C4H8AgNO3S2 (P21/c): theory against experiment

Volume. Calculations give 10.86 Å³/atom with r²SCAN+rVV10. Experiment gives 11.59 Å³/atom (296 K, diffraction).